Calculated properties

Calculations on rhombohedral CdCl2 (R-3m) with HSE06@PBE yield a computed smallest direct gap of 4.949 eV. Measurements on it find a band gap of 6.4 eV (single crystal, near-normal-incidence reflectance).

Calculations on hexagonal-diamond Ge (under biaxial strain of +0.75% in the (0001) plane) with Tersoff (force field) yield a lowest optical phonon at the zone centre (negative if imaginary) of 109.2 cm⁻¹.